ordered HfS1.5Se0.5 in Cm, monoclinic was studied in HSE06@PBE, where its computed bandgap equals 0.8 eV.

Within DFT-PBEsol, aluminium orthophosphate in I-4, tetragonal is found to have a static dielectric constant ε0 of 4. In experiments on AlPO4 (phase not stated), the static permittivity is 3 (microwave dielectric ceramic).

Within DFT (r2SCAN), Sr2OCl2 in Cmmm, orthorhombic is found to have a volume of 24 Å³/atom.

Within DFT-PBEsol, GaB2Sb3 in P3m1, trigonal is found to have a volume of 21 Å³/atom.

Within PBE+D3(BJ), diantimony tritelluride in R-3m, rhombohedral (+1.5% [11-20] uniaxial strain) is found to have a volume of 32 Å³/atom. Experiment gives unstrained Sb2Te3 (R-3m) a volume of 31.97 Å³/atom (302 K, diffraction).

černýite (copper cadmium tin sulphide) was studied in DFT-PBE, where its D_calc equals 4.621 g/cm3, its mean nearest-neighbour (NN) spacing equals 2.378 Å, its lattice parameter along the a axis equals 5.634 Å, its lattice parameter c equals 11.02 Å and its average S-site bond length (4 nearest neighbors) equals 2.426 Å. In the lab, it shows a density of 4.75 g/cm³ (tetragonal) and a = 5.586 Å (298 K).

CuPt-ordered In0.5Ga0.5Sb in R3m, rhombohedral was studied in WC, where its lowest q = 0 optical phonon frequency ν_opt (minus sign if imaginary) equals 34.33 cm-1.

Sn3Si5 in P-43m (+2.4% uniaxial strain along [111], other dimensions held) was studied in DFT-PBEsol, where its lowest q = 0 optical phonon frequency ν_opt (minus sign if imaginary) equals 64.67 cm-1.

Within optB88-vdW, Mg3ZnO4 in R-3m (-2.25% biaxial strain in the (10-10) plane) is found to have a volume of 9 Å³/atom.

Within DFT-PBEsol, ordered Sc0.6In0.4N in C2/m, monoclinic (+1% [001] uniaxial strain) (remark: doubtful: the differences between the cells may be largely numerical noise or rounding) is found to have a hole conductivity effective mass (directional harmonic mean) of 0.490 m_0.

Within vdW-DF, HfMoPt8 in P-1, triclinic (-1.2% [001] uniaxial strain) is found to have a density of states within about 0.2 eV of the Fermi energy of 1.075 states/eV per atom, an energy difference ΔE with respect to the unstrained lattice of 1.654 meV atom⁻¹ and a uniaxial stress σ (positive in tension) of -2.785 GPa.

Within DFT-PBE, Dy3V4Ni9C2 in P6/mmm, hexagonal is found to have a volume of 13 Å³/atom.

Within r2SCAN+rVV10, ordered Cd0.5Zn0.5O in R3m, rhombohedral ((0001) in-plane biaxial strain of +2%) is found to have a computed minimum direct band gap of 0.305 eV.

Within optB88-vdW, TiSnSe4 in P2/m (remark: without LO-TO splitting) is found to have an ω_max(Γ) of 253 cm-1.

La2TiCoO6 in Fm-3m (at 4 GPa) was studied in PBEsol+U, where its magnetization M equals 0.3 μB per atom.

ordered Mg0.5Cd0.5Te in Cm, monoclinic was studied in DFT-PBE, where its heat of formation equals -0.7 eV/atom.

Within DFT (r2SCAN), MnTi2PbO6 in R3 (remark: doubtful: it includes the strain energy of another functional's geometry) is found to have a heat of formation of -2.7 eV/atom.

BaAgBi in P63/mmc was studied in MACE-MPA-0 (machine-learned potential), where its bulk modulus K equals 29 GPa.

LuAl3O6 in R3, rhombohedral was studied in SevenNet-l3i5 (machine-learned potential), where its volume equals 10 Å³/atom.

Within DFT-PBE, hafnium(III) nitride in P63mc, hexagonal is found to have a density of states within about 0.2 eV of the Fermi energy of 0.711 states/eV per atom, a mean Fermi speed of 3.876 10⁵ m/s and an E − E_rocksalt of 455.0 meV atom⁻¹.

Within DFT (LDA), ordered Zr0.125Ti0.875Si in Pmmm, orthorhombic is found to have a density of states within about 0.4 eV of the Fermi energy of 0.581 states/eV per atom.

Within WC, CoPtSi2 in Pmc21 is found to have a density of states within about 0.2 eV of the Fermi energy of 0.228 states/eV per atom.

Within DFT-PBE, Y6ScInN8 in C2/m, monoclinic is found to have a hole conductivity effective mass (directional harmonic mean) of 0.513 m_0.

Within DFT-PBEsol, Fe5Co2Ni3 in P4/mmm, tetragonal (shear strain of +2.25% between the [001] and [110] directions) is found to have a mean nearest-neighbour (NN) spacing of 2.448 Å, a shortest center-to-vertex distance in the Co coordination polyhedron of 2.434 Å and a largest Co–ligand distance in the first coordination shell of 2.523 Å.

strontium magnesium molybdenum oxide in I4/m, tetragonal (+2.4% [100] uniaxial strain) was studied in DFT-PBEsol, where its lowest q = 0 optical phonon frequency ν_opt (minus sign if imaginary) equals -64.43 cm-1.

Within SevenNet-l3i5 (machine-learned potential), HfZrGe2O8 in C222, orthorhombic (remark: without LO-TO splitting) is found to have an ω_max(Γ) of 826 cm-1.

Within DFT (LDA), TiTa3Co8 in P3m1 (-0.75% uniaxial strain along [0001]) is found to have an average Poisson strain of 0.205 %.

Within DFT-PBEsol, Cu2InAlO4 in P2/m, monoclinic is found to have a hole conductivity effective mass (directional harmonic mean) of 1.123 m_0, a polycrystalline shear modulus in the Voigt-Reuss-Hill approximation of 54.73 GPa, a VRH-averaged elastic modulus E of 146.9 GPa, a ν (Hill average) of 0.342 and a polycrystalline longitudinal sound velocity of 6.231 km s⁻¹.

Within SevenNet-l3i5+D3(BJ) (machine-learned potential), WMoS2Se2 in P3m1, trigonal (remark: without LO-TO splitting) is found to have an ω_max(Γ) of 422 cm-1.

GaVC2 in P3m1, trigonal ((0001) in-plane biaxial strain of -1%) was studied in PET-OMAD-S (machine-learned potential), where its volume equals 12 Å³/atom.

CaZrO3 in P4mm (on the lattice of PbZrO3) was studied in DFT-PBE, where its lowest q = 0 optical phonon frequency ν_opt (minus sign if imaginary) equals 41.91 cm-1.

CoGeO3 in C2/c (no spin) was studied in MS2 (remark: doubtful: it includes the strain energy of another functional's geometry), where its energy difference ΔE relative to the calculation started from ferromagnetic (FM) order equals 747.9 meV per Co atom.